{"formula": "Co2PtNiSi4", "sg": "Pm", "case": "Al substituting for Si (site 1 of 4), 25% Al", "xc": "DFT-r2SCAN", "lattice parameter a [Å]": 5.278, "cell parameter along the b axis [Å]": 3.180, "length of lattice vector c [Å]": 6.062, "average bond length at the dopant site (8 nearest neighbors) [Å]": 2.492, "ΔV_atom/V_atom [%]": 1.742}
{"formula": "SnCd₂F₆", "sg": "I4/mmm, No. 139", "case": "(100) facet, 7.9 Å film", "xc": "DFT-PBE", "E_vac − E_CBM [eV]": 4.3}
{"formula": "CsGaS₂-mC16", "sg": "C2/c, No. 15", "case": "(100) facet, 10.7 Å film", "xc": "DFT-PBE", "average distance from each atom to its closest neighbor [Å]": 2.597, "film thickness measured between the outermost atomic centers [Å]": 9.283, "shortest interatomic distance d_min [Å]": 2.300}
{"formula": "zinc-blende SiGe", "case": "(110) facet, 7.8 Å film, hydrogen-capped", "experimental value": "Si0.5Ge0.5 (alloy, amorphous): optical gap 1.43 eV (film, hydrogenated a-Si,Ge:H, about 50 at.% Ge, magnetron sputtered, Tauc plot)", "xc": "DFT (LDA)", "computed energy gap [eV]": 1.1}
{"formula": "Li₃Ti₂Ni₂O₈", "sg": "C2/m, No. 12", "case": "Ni-site Cu (site 1 of 2), 1 in 4", "xc": "DFT (LDA)", "lattice parameter a [Å]": 9.802, "cell parameter along the b axis [Å]": 5.775, "length of lattice vector c [Å]": 5.774, "average bond length at the dopant site (6 nearest neighbors) [Å]": 2.054, "ΔV_atom/V_atom [%]": 0.644}
{"formula": "PdAg₃", "sg": "P6̄m2, No. 187", "case": "(112̄0) facet, 5.6 Å film", "xc": "DFT-PBE", "work function φ [eV]": 4.1}
{"formula": "CaFeCoP₂", "sg": "I4̄m2, No. 119", "case": "(100) facet, 3.8 Å film", "xc": "DFT-PBE", "remark": "doubtful", "surface energy per unit area [J/m^2]": 1.6}
{"formula": "KFeTe2", "sg": "C2/c", "case": "Cd substituting for Fe, under +3% of biaxial strain in the (010) plane, 1 in 8", "xc": "DFT-PBEsol", "remark": "doubtful: it includes the strain energy of another functional's geometry", "substitution energy [eV]": -0.4}
{"formula": "Cu₂Al₃", "sg": "P3̄m1, No. 164", "experimental value": "a = 4.106, c = 5.094 Å (powder)", "xc": "DFT-r2SCAN", "lattice parameter a [Å]": 4.100, "length of lattice vector c [Å]": 4.990}
{"formula": "Tl₂SeS", "sg": "Ima2, No. 46", "xc": "rev-vdW-DF2", "enthalpy of mixing ΔH_mix from the I4/mcm end members TlSe and TlS [meV/atom]": 4.795}
{"formula": "Y₂Sc₆AlInN₁₀", "sg": "P1, No. 1", "xc": "DFT (LDA)", "reciprocal of the direction-averaged inverse hole effective mass [m₀]": 0.512, "enthalpy of mixing ΔH_mix from the Cm end members YSc₃InN₅ and YSc₃AlN₅ [meV/atom]": 4.837}
{"formula": "CdI2-type FeBr2", "sg": "P-3m1", "experimental value": "a = 3.74, c = 6.17 Å (CdI2 type), density 4.64 g/cm³ (298 K)", "xc": "rev-vdW-DF2", "lattice parameter a [Å]": 3.674, "length of lattice vector c [Å]": 6.215, "crystal density [g cm⁻³]": 4.930, "average distance from each atom to its closest neighbor [Å]": 2.602, "mean interlayer distance [Å]": 6.215}
{"formula": "Sc₃InN₄", "sg": "R3̄m, No. 166", "case": "N-site O (next to 3 In and 3 Sc), 25% O", "xc": "DFT-PBEsol", "lattice parameter a [Å]": 3.199, "length of lattice vector c [Å]": 31.39, "average bond length at the dopant site (6 nearest neighbors) [Å]": 2.346, "ΔV_atom/V_atom [%]": 0.465}
{"formula": "RhCu2", "sg": "I4/mmm", "case": "(001) surface, 5.5 Å film", "xc": "PW91", "electronic density of states near the Fermi level (within about 0.2 eV) [states/eV per atom]": 1.190}
{"formula": "MgSb₂O₆", "sg": "P4₂/mnm, No. 136", "experimental value": "optical gap 4.3 eV (powder, optical)", "xc": "HSEsol", "computed smallest direct gap [eV]": 3.055}
{"formula": "In₂TeSe", "sg": "R3m, No. 160", "xc": "PBE+D3(BJ)", "remark": "without LO-TO splitting", "highest Γ-point phonon frequency [cm⁻¹]": 208}
{"formula": "face-centered cubic Pd", "case": "(001) facet, 9.7 Å film", "experimental value": "Pd (fcc, Fm-3m): mean surface energy 2.1 J/m²", "xc": "MACE-MPA-0 (machine-learned potential)", "surface energy per unit area [J/m^2]": 1.6}
{"formula": "rutile VO₂", "sg": "P4₂/mnm, No. 136", "xc": "DFT (LDA)", "electronic density of states near the Fermi level (within about 0.2 eV) [states/eV per atom]": 0.559, "spin polarization near EF [%]": 78.58, "highest spin moment of any atom [μB]": 0.973}
{"formula": "VSSe", "sg": "P6₃mc, No. 186", "case": "free-standing 2D crystal, 2 layers", "xc": "PW91", "remark": "doubtful", "work function φ [eV]": 5.5}
{"formula": "SiGe₇", "sg": "R3, No. 146", "xc": "DFT (LDA)", "electronic density of states near the Fermi level (within about 0.4 eV) [states/eV per atom]": 0.108, "ΔH_mix from the R3̄ end members Ge and Si [meV/atom]": 8.570}
{"formula": "zinc-blende InN", "case": "(110) facet, 3.6 Å film", "xc": "WC", "ionization potential [eV]": 5.5}
{"formula": "GaAlN2", "sg": "P3m1", "xc": "PET-OMAD-S (machine-learned potential)", "volume [Å³/atom]": 11}
{"formula": "SnGe", "sg": "F4̄3m, No. 216", "case": "(110) facet, 4.4 Å film, hydrogen-capped", "xc": "DFT-PBEsol", "E_vac − E_CBM [eV]": 3.4}
{"formula": "Hg₂Zn₃S₅", "sg": "Cm, No. 8", "xc": "DFT-PBEsol", "computed maximum gap around the Fermi energy [eV]": 0.307, "computed occupied-unoccupied gap [eV]": 0.307}